rhombohedral cadmium telluride (CdTe) (#160) by r2SCAN+D4 → theoretical smallest direct gap 1.239 eV; vs expt.: CdTe (zincblende, F-43m): band gap 1.43 eV (298 K)
HP1-silicon disulfide, +1.2% shear deformation between [010] and [100] by HSE06+D3 → theoretical smallest direct gap 4.529 eV, hole mass (harmonic mean over directions) 1.553 m_e, energy relative to the unstrained cell 0.060 meV/atom, shear stress 0.065 GPa
monoclinic Zr₂S₂SeTe (#6) by HSE06 → theoretical smallest direct gap 0.812 eV, hole mass (harmonic mean over directions) 0.407 m_e
orthorhombic ordered SrSe₀.₂₅Te₀.₇₅ (#65), +2.4% strain applied along the [100] axis by PBEsol → theoretical smallest direct gap 1.481 eV
CaIrO3-type aluminium oxide by HSE06 → theoretical smallest direct gap 6.536 eV; vs expt.: Al2O3 (R-3c): band gap 8.8 eV
C38H52N2O2 (P-1) by HISS → theoretical smallest direct gap 3.138 eV
rhombohedral BiInKCs (#160), under 1 GPa pressure by HSE06 → theoretical smallest direct gap 1.049 eV, hole mass (harmonic mean over directions) 0.581 m_e
Cu2ZnSiSe4 (Pmn21), at 0.5 GPa by HSE12 → theoretical smallest direct gap 2.105 eV, median energy of the optical transitions 6.541 eV; vs expt.: Cu2ZnSiSe4 (wurtz-stannite, Pmn21) at ambient pressure: smallest direct gap 2.35 eV (300 K)
cubic RhMnZrGe (#216) by revPBE0 → theoretical smallest direct gap 2.269 eV
monoclinic AlTlHg₂Cl₄ (#8) by HSE06 → theoretical smallest direct gap 1.717 eV, hole mass (harmonic mean over directions) 0.191 m_e
monoclinic AgCuGeS₃ (#8), (001) biaxial strain, ε = -2.25% by HSEsol → theoretical smallest direct gap 0.709 eV
orthorhombic ReVMo₂Te₈ (#44), (010) biaxial strain, ε = +2% by MS-PBEl → theoretical smallest direct gap 0.637 eV
rhombohedral ZnHg₃STe₃ (#160), +3.6% shear deformation between [11-20] and [0001] by r2SCANh → theoretical smallest direct gap 0.556 eV
monoclinic ordered Sc₀.₆₂₅Ga₀.₃₇₅N (#10) by HSE06 → theoretical smallest direct gap 2.170 eV
Mo3WTe8 (Imm2), +1.5% biaxial strain in the (010) plane, other dimensions held by r2SCANh → theoretical smallest direct gap 1.325 eV
Sn2LaTaO6 (R-3) by PBEsol → theoretical smallest direct gap 2.467 eV
monoclinic Sn₃Pb₂O₈ (#12) by HSE06 → theoretical smallest direct gap 3.500 eV
rhombohedral Y₄Ba₃O₉ (#146), (0001) biaxial strain, ε = -1.2% by HSE06 → theoretical smallest direct gap 4.997 eV; vs expt.: unstrained Y4Ba3O9 (R3): band gap 5.59 eV (powder, diffuse reflectance)
tetragonal Ge₃SnSe₂Te₂ (#99) by HSE06 → theoretical smallest direct gap 0.627 eV
tungstenite (tungsten disulphide) (#194), +3.6% shear deformation between [11-20] and [1-100] by HSE06+D3 → theoretical smallest direct gap 2.383 eV, energy relative to the unstrained cell 7.575 meV/atom, shear stress 3.739 GPa; vs expt.: unstrained WS2 (P63/mmc): smallest direct gap 2.0 eV (300 K, A exciton transition energy, exciton binding not added)
Y6ScGaN8 (P2/m) by SOGGA11-X → theoretical smallest direct gap 3.021 eV, median energy of the optical transitions 8.351 eV
monoclinic SnBaLi₂STeSe₂ (#8) by AM05 → theoretical smallest direct gap 1.274 eV
rhombohedral InMgAsSe (#160) by PBEsol → theoretical smallest direct gap 0.529 eV
monoclinic C₃₄H₁₆ (#14), (001) in-plane biaxial strain of -2.25%, no out-of-plane cell relaxation by SCC-DFTB+LJ (tight binding) → theoretical smallest direct gap 1.822 eV
monoclinic HgAg₂SiS₂Se₂ (#5) by r2SCAN → theoretical smallest direct gap 0.799 eV
orthorhombic barium disilicide (#62) by HSE06 → theoretical smallest direct gap 1.470 eV; vs expt.: BaSi2 (Pnma): smallest direct gap 1.39 eV (film, 500 nm, 295 K, direct absorption edge from photocurrent spectrum)
tetragonal AgLa₅S₈ (#82), (100) biaxial strain, ε = +0.8% by r2SCAN0 → theoretical smallest direct gap 3.724 eV
tetragonal GaCa₂O₃Br (#129), under 9 GPa pressure by ωB97X → theoretical smallest direct gap 10.49 eV
chalcopyrite zinc tin arsenide (#122), (001) biaxial strain, ε = -1.5% by HSEsol → theoretical smallest direct gap 0.610 eV; vs expt.: unstrained ZnSnAs2 (I-42d): band gap 0.7 eV (polycrystal, thermal gap from Arrhenius slope of high-temperature conductivity)
Pb2CaB6O12 (R-3) by r2SCANh → theoretical smallest direct gap 5.920 eV, median energy of the optical transitions 10.48 eV
monoclinic InAlB₈P₆Sb₄ (#6), ε = +2% along [010], all other strain components zero by M06-SX → theoretical smallest direct gap 0.988 eV
triclinic C₂H₇N₃S₂ (#2) by TM → theoretical smallest direct gap 1.706 eV